Computed values

formula & symmetry & functional & remark & formation energy per atom [eV atom⁻¹] & measured \\
\hline
hexagonal Ni$_6$SiGe$_2$ & #174 & PBE & - & -0.38 & - \\
tetragonal Ti$_2$AlLiO$_6$ & #123 & PBEsol & - & -2.52 & - \\
monoclinic Al$_3$Ga$_2$InP$_6$ & #8 & PBEsol+D3 & doubtful: it includes the strain energy of another functional's geometry & -0.44 & - \\
tetragonal BiPbPd & #107 & PBE+D3(BJ) & - & -0.22 & - \\
hexagonal AlGaAg$_2$O$_4$ & #187 & MACE-MPA-0 (machine-learned potential) & - & -1.73 & - \\
trigonal SnSi$_2$CGe$_2$ & #156 & r2SCAN+SOC & - & 0.25 & - \\
SnCsI$_2$Br perovskite & #123 & RPBE & doubtful: it includes the strain energy of another functional's geometry & -1.06 & - \\
orthorhombic TiHfSr$_2$O$_6$ & #25 & PBE & - & -3.20 & - \\
ZrNbC2 & R-3m & PET-OMAD-S (machine-learned potential) & - & -0.83 & - \\
orthorhombic Cu$_3$GeTe & #47 & PBE & - & 0.33 & - \\
Li2Fe3NbO8 & R-3m & PBE & not the ground state & -1.74 & - \\
orthorhombic ZrSrO$_3$ & #38 & PBEsol & - & -3.34 & ZrSrO3 (Pnma): formation enthalpy = -1767.3 kJ/mol (298 K) \\
orthorhombic Ni$_4$PtSi$_{10}$ & #71 & r2SCAN & - & -0.35 & - \\
orthorhombic IrRu$_3$ & #25 & r2SCAN & - & -0.05 & - \\
Mg3As2 & Pn-3m & PBE+D3 & - & -0.48 & Mg3As2 (phase not stated): formation enthalpy = -371.5 kJ/mol (298 K) \\
hexagonal ScGa$_2$N$_3$ & #186 & PET-OMat-S (machine-learned potential) & - & -0.86 & - \\
rhombohedral AlGaSc$_2$O$_6$ & #146 & PBEsol & - & -3.04 & - \\
tetragonal Zr$_2$CaSrO$_6$ & #123 & PBE & - & -3.18 & - \\
monoclinic Al$_2$InGaN$_4$ & #10 & PET-OMAD-S (machine-learned potential) & - & -0.59 & - \\
trigonal ZnMgSe$_2$ & #156 & PBEsol & - & -0.92 & - \\
rhombohedral GePb$_4$ & #166 & PBEsol & - & 0.32 & - \\
rhombohedral AlScO$_3$ & #161 & PBEsol & - & -3.32 & - \\
Ge2Mo3C3Sn2 & P3m1 & vdW-DF-C09 & - & 0.49 & - \\
L12 FePt$_3$ & - & PBEsol & - & -0.18 & formation enthalpy = -82.6 kJ/mol (give or take 0.024) \\
rhombohedral AlBiSe$_3$ & #161 & MACE-MPA-0 (machine-learned potential) & - & -0.50 & - \\
monoclinic Ca$_2$SiO$_4$ & #14 & RPBE & doubtful: it includes the strain energy of another functional's geometry & -2.90 & formation enthalpy = -2308.5 kJ/mol, or -3.418 eV/atom (β, 298 K) \\
orthorhombic CoTi$_2$ZrSi$_4$ & #25 & PBE & doubtful: it includes the strain energy of another functional's geometry & -0.45 & - \\
MgZnSnSe4 & Aem2 & PBEsol & - & -0.64 & - \\
CaRuO3 & I4/mcm & r2SCAN & doubtful: it includes the strain energy of another functional's geometry & -2.05 & - \\
trigonal Al$_5$InN$_5$Sb & #156 & PBEsol & - & -0.89 & - \\
trigonal YLaO$_3$ & #156 & MS2 & doubtful: it includes the strain energy of another functional's geometry & -3.52 & - \\
hexagonal VNbN$_2$ & #174 & revPBE & doubtful: it includes the strain energy of another functional's geometry & -1.15 & - \\